Formula; Space group; Case; Theory; Remark; Result; expt.
rhombohedral ordered Sc0.5In0.5N; R-3m, No. 166; V_N⁰, calculated in a cell of 28 atoms; DFT-LDA; -; "computed largest energy gap near the Fermi level 1.418 eV; computed HOMO-LUMO gap 0.000 eV"; -
tetragonal Rb2SeBr6; I4/mmm, No. 139; -; HSEsol; -; computed bandgap 2.62 eV; -
monoclinic Hf2Ta3(001) surface; C2/m, No. 12; 8.7 Å slab; DFT (PBEsol); -; density of electronic states g(E) within roughly 0.2 eV on either side of the Fermi level 1.195 states/eV per atom; -
hexagonal HfC (hafnium monocarbide); P63mc, No. 186; (10-10) face, 9.8 Å slab; HSE06 hybrid DFT; doubtful: the step to a band edge, which was taken from another method's bands, may not hold here; computed E_g (direct) 0.578 eV; -
orthorhombic TiTa2Al9; Fmmm, No. 69; -; DFT (PBEsol); -; atomic volume 15.6 Å³ per atom; -
Gd4O4SeS; P2/m; -; DFT (PBE); -; "theoretical density 7.495 g cm⁻³; average distance from each atom to its closest neighbor 2.439 Å; average distance d_avg from Se to the 6 nearest atoms 2.982 Å; average distance d_avg from S to the 6 nearest atoms 2.955 Å"; -
wurtzite gallium(III) antimonide(11-20) surface; P63mc, No. 186; 4.3 Å slab; SevenNet-l3i5 (machine-learned potential); -; surface energy per unit area 0.35 J/m2; -
orthorhombic PtSi; Pnma; (010) surface, 5.4 Å film; DFT-LDA; -; density of electronic states g(E) within roughly 0.2 eV on either side of the Fermi level 0.405 states/eV per atom; -
rock-salt ThN; Fm-3m; -; r2SCAN meta-GGA; -; density of electronic states g(E) within roughly 0.4 eV on either side of the Fermi level 0.449 states/eV per atom; -
LiMgPdSn-type MnFeCoSi; -; -; DFT-LDA; -; "DOS spin polarization near E_F 19.03 %; largest on-site spin moment 2.338 μ_B"; ordered moment 2.22 μB (polycrystal, for Mn, 295 K, XMCD sum rules)
Bi3Sb3Se3Te2S4; -; two-dimensional (2D) nanosheet; DFT (PBEsol); -; enthalpy of formation -0.25 eV/atom; -
rhombohedral NaLaTe2(10-10) surface; R-3m, No. 166; 6.6 Å slab; PET-OMat-S+D3(BJ) (machine-learned potential); -; surface energy per unit area 0.71 J/m2; -
L10 NiFe(110) surface; P4/mmm, No. 123; 7.0 Å slab; DFT (PBE); -; "density of electronic states g(E) within roughly 0.2 eV on either side of the Fermi level 1.012 states/eV per atom; DOS spin polarization near E_F -70.45 %; largest on-site spin moment 3.114 μ_B"; -
KAg2AsO4; I-42m; (100) surface, 8.8 Å film; revPBE+D3(BJ); -; electron affinity (EA) 4.34 eV; -
hexagonal Sc2Al(10-10) surface; P63/mmc, No. 194; 12.6 Å slab; r2SCAN meta-GGA; -; surface energy per unit area 1.51 J/m2; -
HfSeTe; P3m1; sheet, 2 layers; PBE+D3(BJ); -; cleaving energy 0.45 J/m2; -
rhombohedral GaAlO3; R-3, No. 148; Sn_Ga, sublattice concentration 1/8; DFT (PBEsol); -; substitution energy E_sub 3.23 eV; -
tetragonal Hf2TiCN2(001) surface; I4/mmm, No. 139; 6.9 Å slab; DFT (PBE); -; "average distance from each atom to its closest neighbor 2.184 Å; film thickness measured between the outermost atomic centers 4.622 Å; shortest interatomic contact 2.131 Å"; -
trigonal Ga2AlN3; P3m1, No. 156; Sn_Al (site 2 of 2), 25% Sn substitution; HSE06 hybrid DFT; -; "computed largest energy gap near the Fermi level 0.977 eV; computed HOMO-LUMO gap 0.000 eV"; Ga2AlN3 (alloy, P63mc): band gap 4.09 eV (film, photoluminescence peak)
orthorhombic ZrSnO4; Pmma, No. 51; -; DFT (PBEsol); doubtful; direction-averaged hole mass m_h (harmonic mean) 1.247 m_0; -
orthorhombic ordered W0.5Mo0.5N(100) surface; Imm2, No. 44; 7.2 Å slab; r2SCAN meta-GGA; -; density of electronic states g(E) within roughly 0.2 eV on either side of the Fermi level 0.565 states/eV per atom; -
Si5C3Ge2; C2; -; DFT (PBEsol); without LO-TO splitting; ω_max(Γ) 730 1/cm; -
KF (potassium fluoride); -; slab model of the (001) surface, around 14 Å in thickness; DFT-LDA; -; electron affinity (EA) 1.07 eV; -
monoclinic Al3PAs2(010) surface; Cc, No. 9; 17.9 Å slab; DFT (PBE); -; electron affinity (EA) 4.58 eV; -